SrB6 in No. 221 by rVV10 -> computed band gap 0.0 eV; vs experimental value: band gap = 1.0 eV (cubic hexaboride (CaB6 type), 20 K, ARPES)
post-perovskite CaPtO3 by SCAN -> isotropic shear modulus 84.7 GPa, isotropic Young's modulus 219 GPa, isotropic Poisson's ratio 0.291, elastic constant C11 390 GPa, elastic constant C12 108 GPa, elastic constant C13 66.5 GPa
URu2Si2 in I4/mmm by revPBE (remark: the same as without the splitting, since it is a metal in revPBE) -> highest phonon at Γ with LO-TO splitting 429 cm⁻¹
orthorhombic La4Ni3O10 in No. 64 by RPBE -> volume 13 Å³ per atom; vs experimental value: volume = 12.16 Å³/atom (diffraction)
full-Heusler Ru2MnGe by MS2 -> spin moment of Mn 3.05 μB; vs experimental value: ordered moment = 3.8 μB (for Mn, neutron diffraction)
LaPt in No. 63 by B3LYP -> volume 27 Å³ per atom
Na2SrGeS4 in No. 161, on the r2SCAN structure by mBJ -> computed least direct gap 3.96 eV; vs experimental value: band gap = 3.8 eV (powder, optical absorption edge)
BaZnP2O7 in P-1 by r2SCANh -> lattice constant a 5.302 Å, lattice constant b 7.351 Å, lattice constant c 7.581 Å, cell angle α 102.58 degrees, cell angle β 92.50 degrees, cell angle γ 94.16 degrees
Pr2Te4O11 in C2/c, on the r2SCAN structure by DD-RSH-CAM (remark: 4f levels left out) -> computed band gap 5.8 eV
rhodochrosite (MnCO3) in No. 167 by r²SCAN -> volume 10 Å³ per atom; vs experimental value: volume = 10.32 Å³/atom (diffraction)
CaCuP2O7 in No. 14 by HSE06+D3 -> computed band gap 4.3 eV
FeAl2O4 in No. 227 by PBE+D3 (remark: D3 may have made this false) -> formation energy -2.5 eV per atom; vs experimental value: formation enthalpy = -1966.5 kJ/mol, or -2.9116 eV/atom (hercynite, 298 K)
B2 ScAl in Pm-3m by HSEsol -> volume 19 Å³ per atom
LiBa4Ta3O12 in No. 186 by r2SCANh -> lattice constant a 5.787 Å, lattice constant c 19.107 Å; vs experimental value: a = 5.802, c = 19.085 Å (8H perovskite)
cubic Lu2O3 by LDA -> volume 13 Å³ per atom; vs experimental value: volume = 14.04 Å³/atom (diffraction)
Pd2HfIn in No. 225 by HSE06, corrected for spin-orbit coupling -> formation energy -0.8 eV per atom